DFT results

When Ti3TaCo12 (R-3m) (+2.4% biaxial strain in the (0001) plane) is calculated with MACE-MPA-0 (machine-learned potential), the V/N is 12 Å³/atom.
We ran DFT (LDA) on wurtzite GaP (P63mc) and found that its V/N is 20 Å³/atom. In experiments on GaP (F-43m), the volume is 20.24 Å³/atom (diffraction).
When CdO<sub>2</sub>Sn (P4mm) is calculated with MACE-MPA-0+D3(BJ) (machine-learned potential), the V/N is 16 Å³/atom.
When HfMoP<sub>2</sub> (Imm2) (-0.8% uniaxial strain along [001]) is calculated with SevenNet-0 (machine-learned potential) (remark: doubtful: it relaxed to a cell whose proportions differ from the given one's by over 8%), the V/N is 16 Å³/atom.
We ran GFN1-xTB (tight binding) on AlGaInP<sub>3</sub> (P3m1) and found that its V/N is 23 Å³/atom.
We ran DFT-PBE on Al<sub>2</sub>AsBi (R3m) and found that its V/N is 28 Å³/atom.
We ran rigid-ion Morse (force field) on cubic BaTiO3 (Pm-3m) (at 4 GPa, started as Imma) and found that its V/N is 13 Å³/atom. Experimentally, BaTiO3 (Pm-3m) at ambient pressure has a volume of 12.86 Å³/atom (diffraction).
When Nb2AsP (Imm2) (+2% biaxial strain in the (001) plane) is calculated with AM05, the V/N is 17 Å³/atom.
We ran PET-OMAD-S (machine-learned potential) on CuIn<sub>2</sub> (Amm2) and found that its V/N is 21 Å³/atom.
We ran DFT-PBE on AlCr<sub>4</sub>CuS<sub>8</sub> (F-43m) (+0.75% biaxial strain in the (001) plane) and found that its V/N is 18 Å³/atom.
We ran EAM (force field) on FeMo<sub>2</sub> (Fmmm) (+2% uniaxial strain along [001]) and found that its V/N is 15 Å³/atom.
We ran r2SCAN+D3(BJ) on WSeTe (P-3m1) (+1% biaxial strain in the (0001) plane) and found that its V/N is 23 Å³/atom.
When AlAsInP (P3m1) is calculated with DFT-PBE, the V/N is 25 Å³/atom.
We ran DFT-PBE on AgAl<sub>4</sub>Cu (Cmmm) and found that its V/N is 18 Å³/atom.
We ran rev-vdW-DF2 on K<sub>2</sub>PdCl<sub>4</sub> (potassium chloropalladite) (P4/mmm) (+0.75% biaxial strain in the (001) plane) and found that its V/N is 29 Å³/atom. Measurements on unstrained K2PdCl4 (P4/mmm) find a volume of 28.77 Å³/atom (diffraction).
We ran DFT-r2SCAN on wurtzite InSb (P63mc) (-2% biaxial strain in the (0001) plane) and found that its V/N is 34 Å³/atom. In experiments on unstrained InSb (F-43m), the volume is 33.98 Å³/atom (diffraction).
We ran DFT-PBE on RuNbN2 (P3m1) and found that its V/N is 13 Å³/atom.
When MgS<sub>3</sub>Zn<sub>2</sub> (P3m1) is calculated with DFT-PBEsol, the V/N is 20 Å³/atom.
We ran DFT-PBE on HfO<sub>8</sub>Zr<sub>3</sub> (I-42m) and found that its V/N is 11 Å³/atom.
We ran MACE-MPA-0 (machine-learned potential) on BaCaMgO<sub>8</sub>Sn<sub>2</sub>Sr (P3m1) and found that its V/N is 16 Å³/atom.
When famatinite (Cu<sub>3</sub>S<sub>4</sub>Sb) (+3% biaxial strain in the (100) plane) is calculated with DFT-PBEsol, the V/N is 19 Å³/atom. In experiments on unstrained Cu3S4Sb (I-42m), the volume is 19.55 Å³/atom (diffraction).
When AlBNAs (P-6m2) (+0.5% biaxial strain in the (0001) plane) is calculated with PET-OMat-S+D3(BJ) (machine-learned potential), the V/N is 15 Å³/atom.
When C<sub>2</sub>HfSi (P-4m2) is calculated with LAK, the V/N is 13 Å³/atom.
When trigonal Hg3SSeTe (P3m1, #156) is calculated with Stillinger-Weber (force field), the V/N is 29 Å³/atom.
We ran DFT-r2SCAN on Mg<sub>2</sub>O<sub>3</sub>Zn (P-3m1) (+2.4% biaxial strain in the (0001) plane) and found that its V/N is 10 Å³/atom.
We ran PBE+D3(BJ) on GeO<sub>4</sub>Si (P1) (C2 order with 75% unlike pairs) and found that its V/N is 15 Å³/atom.
We ran DFT-PBEsol on CdGePbS<sub>4</sub> (I-4) (-1.2% biaxial strain in the (001) plane) and found that its V/N is 27 Å³/atom.
When C<sub>2</sub>Hf<sub>2</sub>N<sub>3</sub>Ti<sub>3</sub> (Cm) is calculated with SevenNet-0 (machine-learned potential), the V/N is 11 Å³/atom.
We ran PBE+U on Au<sub>2</sub>CoF<sub>8</sub> (P2<sub>1</sub>/c) and found that its V/N is 15 Å³/atom.
We ran MACE-MPA-0 (machine-learned potential) on GePd<sub>4</sub>Si (P-6) and found that its V/N is 15 Å³/atom.
When InGaO3 (I4/mcm) (at 2.5 GPa) is calculated with PET-OMat-S (machine-learned potential), the V/N is 11 Å³/atom. In experiments on InGaO3 (P63/mmc) at ambient pressure, the volume is 11.42 Å³/atom (diffraction).
We ran r2SCAN+D4 on antifluorite dipotassium telluride and found that its V/N is 45 Å³/atom. Experiment gives it a volume of 45.15 Å³/atom (diffraction).